Simulation summary

tetragonal Pm3Ta2N6 [I4/mmm]; r2SCAN (remark: 4f levels left out); theoretical VBM–CBM gap: 0.00 eV
monoclinic Na2Al2O(BO3)2 [Cm]; r2SCAN+rVV10; net magnetization: 0.00 μB/atom
ThFe2Ge2 [I4/mmm], no spin; r2SCAN; E_form: -0.29 eV per atom
trigonal MnBr2 [P-31m]; r2SCAN+rVV10; largest local moment: 4.46 μB; net magnetization: 0.26 T; energy of the lowest non-ferromagnetic order relative to the ferromagnetic state: -55 meV per magnetic atom; vs observed: MnBr2 (trigonal, P-3m1): ordered moment 5 μB (for Mn, 1.35 K)
orthorhombic CsMnFeS3 [C2221]; HSE06; theoretical VBM–CBM gap: 1.81 eV
Ag3Sb [I4/mmm]; r2SCAN; V/N: 19.4 Å3/atom; vs observed: Ag3Sb (Pmm2): volume 18.93 Å³/atom (diffraction)
HgCdTe2 [R32]; r2SCAN+rVV10; E_form: -0.18 eV per atom
tetragonal Cs2VCl5 [P4/mmm]; r2SCAN+U+rVV10; largest local moment: 1.76 μB; net magnetization: 0.00 T